First-principles data

* Mg2GeZnO4 (space group P4/mmm): DFT (PBEsol) volume per atom 10.5 Å³ per atom
* BiSbSeTe2, nanosheet, uniaxial Δa/a_0 = +3%, with a the shortest lattice vector: DFT (PBE) calculated lowest direct bandgap 0.920 eV
* RuPdGe (ruthenium palladium germanide) (space group P4/nmm), under biaxial strain of +1.5% in the (001) plane: DFT (PBE) unit cell dimension a 3.910 Å, lattice parameter c 6.202 Å, volumetric mass density 9.811 g/cm3, average nearest-neighbour interatomic distance 2.479 Å, shortest bond length from Ge to its first coordination sphere 2.462 Å, distance from germanium to the furthest atom in its first coordination sphere 2.827 Å
* delta-hafnium mononitride, under uniaxial strain of -2% in the [001] direction: DFT (PBE) density of states within about 0.2 eV of the Fermi energy 0.301 states/eV per atom, ⟨v_F⟩ 10.82 10⁵ m/s, longitudinal stress in uniaxial tension (+) or compression (−) -12.03 GPa
* TiZr2GeO8 (space group Cm), under biaxial strain of +2% in the (100) plane: WC calculated bandgap 3.06 eV
* B2Nb2SO7 (space group Cm), under biaxial strain of -1% in the (010) plane: PBE0@PBE calculated bandgap 3.17 eV
* iron (Fe) (space group Fm-3m): DFT (PBEsol) (remark: doubtful) volume per atom 9.8 Å³ per atom; vs expt.: Fe (Im-3m): volume = 11.73 Å³/atom (diffraction)
* spinel Cr2CuSe4: WC (remark: doubtful: it includes the strain energy of another functional's geometry) ΔH_f -0.46 eV/atom
* Sr2BiTaO6 (strontium bismuth tantalum oxide) (space group Amm2), under biaxial strain of +2% in the (010) plane: DFT (PBEsol) elastic strain energy 3.157 meV per atom, mean in-plane stress σ_∥ (positive = tensile) 1.702 GPa
* ReTaSe3Te (space group P3m1), at 6 GPa: DFT-LDA magnetic moment per atom 0.00 μ_B/atom
* Ge3Si3N8 (space group R-3m), +1.5% biaxial strain in the (0001) plane: WC calculated bandgap 1.42 eV
* L12 Rh3Nb, at 7.5 GPa: DFT (PBEsol) elastic tensor component C44 222.1 GPa, ν (Hill average) 0.261, polycrystalline P-wave velocity 6.816 km/s, polycrystalline shear wave velocity 3.875 km/s, Debye temperature from elastic constants 533.8 K
* Cs2PbSnI6 (cesium lead tin iodide) (space group P4/m), at 4 GPa: DFT-LDA unit cell dimension a 7.981 Å, lattice parameter c 6.011 Å, volumetric mass density 5.869 g/cm3, average nearest-neighbour interatomic distance 3.078 Å
* Bi3Se4Br (space group C2/m): DFT (PBEsol) electron effective mass m* 0.39 m_0
* ordered KGaS0.25Se1.75 (space group P3m1): PBE+D3(BJ) ΔH_f -0.13 eV/atom
* SiSn (space group Pm-3m): DFT (PBE) density of states within about 0.2 eV of the Fermi energy 0.560 states/eV per atom, ⟨v_F⟩ 13.52 10⁵ m/s, total-energy difference E − E_Amm2 125.3 meV per atom
* Cs2PbF6 (cesium lead fluoride) (space group Fm-3m): HSE06@PBE calculated lowest direct bandgap 5.571 eV
* YAH (yttrium orthoaluminate): HSE06@PBE calculated bandgap 5.42 eV
* Na5VO5 (sodium vanadium oxide) (space group C2/c): PBE+U largest local magnetic moment (spin contribution) 0.000 μ_B
* IGZO (InGaZnO4) (space group R3m), under biaxial strain of +0.8% in the (0001) plane: r2SCAN+rVV10 volume per atom 11.6 Å³ per atom
* VY2PO8 (space group I-4m2), under biaxial strain of -2% in the (001) plane: r2SCAN meta-GGA calculated lowest direct bandgap 3.369 eV
* goethite (HFeO2), under uniaxial strain of +1% in the [100] direction: MACE-MPA-0 (machine-learned potential) elastic strain energy 0.502 meV per atom, longitudinal stress in uniaxial tension (+) or compression (−) 1.761 GPa
* HfPtS2Te2 (space group Pm), -1% biaxial strain in the (001) plane: rev-vdW-DF2 volume per atom 23.8 Å³ per atom
* silicon dioxide (SiO2) (space group Ima2): HSE06@PBE calculated bandgap 7.44 eV; vs expt.: SiO2 (phase not stated): band gap = 9.0 eV (indirect)